DFT results

Nb3Ti in Fm-3m; DFT-r2SCAN; net magnetic moment 0.3 μB per atom
F3PdTl in Pm-3m; DFT-r2SCAN; net magnetic moment 0.0 μB per atom
EuGa4 in I4/mmm; DFT-r2SCAN; net magnetic moment 1.4 μB per atom [experiment: saturation moment per atom 1.38 μB (single crystal, in a saturating field, saturation magnetization)]
rutile O2Ti; DFT-r2SCAN; net magnetic moment 0.0 μB per atom
KNbO2 in R-3m; DFT-r2SCAN; net magnetic moment 0.0 μB per atom
AgBiSe2 in Fd-3m; r²SCAN+rVV10; net magnetic moment 0.0 μB per atom
LaSbN2 in P212121; r²SCAN+rVV10; net magnetic moment 0.0 μB per atom
NdSeCl in P-62m; DFT-PBE (remark: 4f moments left out); net magnetic moment 0.0 μB per atom
KNiO2 in Cmcm; r²SCAN+rVV10 (remark: the magnetic order is undecided); net magnetic moment 0.2 μB per atom
Ge4Li5Mn7 in P-43m; DFT-PBE; net magnetic moment 0.1 μB per atom
B3MoTi in Cmcm; DFT-r2SCAN; net magnetic moment 0.0 μB per atom
RbTe2Y in P-3m1; r²SCAN+rVV10; net magnetic moment 0.0 μB per atom
CCaO3 in P2_12_12_1; DFT-r2SCAN; net magnetic moment 0.0 μB per atom
Ag2Bi3Pd in P6_3/mcm; DFT-r2SCAN; net magnetic moment 0.0 μB per atom
Cs3Cu3Sb2 in R-3m; DFT-r2SCAN; net magnetic moment 0.0 μB per atom
RbAuSe2 in P4/mbm; HSEsol; net magnetic moment 0.0 μB per atom